PBEsol on rescaled r²SCAN geometries run on CoTi in Pm-3m (remark: run without spin, though r2SCAN and PBEsol would make the crystal ferromagnetic) finished: formation energy = -0.41 eV/atom; vs lab value: formation enthalpy -82.6 kJ/mol (298 K, direct synthesis calorimetry)